compound & space group & system & functional & remark & result & experimental value \\
\hline
CF₃I₃Si & C2/m & - & r²SCAN+D3(BJ) & - & ΔE_f -1.19 eV atom⁻¹ & - \\
ordered Sn₀.₃₇₅Ge₀.₆₂₅Se & Cm & - & PET-MAD-S 1.6 (machine-learned potential) & doubtful: it relaxed to a cell whose proportions differ from the given one's by over 8%; without LO-TO splitting & highest phonon wavenumber at q = 0 (without LO–TO splitting) 205 cm^-1 & - \\
ordered Mg₀.₄Zn₀.₆Se₀.₆Te₀.₄ & R3m & - & DFT (r2SCAN) & - & ΔE_f -0.92 eV atom⁻¹ & - \\
mercury gallium chloride HgGaCl₄ & P1̄ & [100] axis strained by +2.4%, remaining dimensions unchanged & DFT (LDA) & - & calculated direct band gap 2.682 eV & - \\
Co9AgCu2 & P-1 & -1.5% biaxial strain in the (001) plane & DFT (r2SCAN) & - & average DOS within approximately ±0.4 eV of the Fermi level 0.814 states/eV per atom; spin polarization P close to the Fermi level -69.57 %; largest local magnetic moment (spin contribution) 1.932 Bohr magnetons & - \\
MnP-type zirconium monotelluride & Pnma & [010], [001] shear strain component = +1.5% & DFT (LDA) & - & average DOS within approximately ±0.2 eV of the Fermi level 0.438 states/eV per atom & - \\
KBrF6 & R-3m & - & DFT (r2SCAN) & - & ΔE_f -1.57 eV atom⁻¹ & - \\
MoS₂Te₂Ti & P6̄m2 & - & r²SCAN+rVV10 & - & average DOS within approximately ±0.2 eV of the Fermi level 0.515 states/eV per atom & - \\
pentaniobium trisilicide (Nb₅Si₃) & I4/mcm & +1.5% axial strain in the [100] direction & hybrid DFT (HSE06) & - & atomic volume 16.0 A^3/atom & unstrained Nb5Si3 (I4/mcm): volume = 15.91 Å³/atom (diffraction) \\
Rb2UBr6 & Fm-3m & +4.5% biaxial strain in the (001) plane & PBEsol+U & - & net magnetic moment μ 0.22 μB per atom & - \\
magnesium yttrium copper silicide Mg₃Y₃CuSi₂ & P6̄2m & - & PET-MAD-S 1.6 (machine-learned potential) & - & VRH shear modulus G 49.92 GPa; Young's modulus (Voigt–Reuss–Hill average) 119.5 GPa; c11 123.5 GPa; c12 21.71 GPa; c13 48.92 GPa; c33 106.8 GPa & - \\
LaYO3 & R-3 & +1.5% biaxial strain in the (11-20) plane, other dimensions held & TASK & - & calculated direct band gap 5.820 eV & - \\
Sc4GeSe3 & P2/c & -1% biaxial strain in the (001) plane & DFT (r2SCAN) & - & average DOS within approximately ±0.4 eV of the Fermi level 0.418 states/eV per atom; strain energy per atom 2.007 meV/atom; average in-plane stress (tensile positive) -1.477 GPa & - \\
intermetallic MnFePtNi & Imm2 & - & DFT (LDA) & - & average DOS within approximately ±0.4 eV of the Fermi level 1.344 states/eV per atom; largest local magnetic moment (spin contribution) 2.584 Bohr magnetons & - \\
iron cobalt silicide FeCo₃Si₂ & C2/m & under an applied pressure of 2.5 GPa & DFT (r2SCAN) & - & average DOS within approximately ±0.2 eV of the Fermi level 0.500 states/eV per atom; spin polarization P close to the Fermi level -35.58 %; largest local magnetic moment (spin contribution) 2.884 Bohr magnetons & - \\
intermetallic MnPt₂Al & Cmmm & +3% (010) biaxial strain, out-of-plane dimension fixed & rVV10 & not the ground state & calculated band gap 0.00 eV & - \\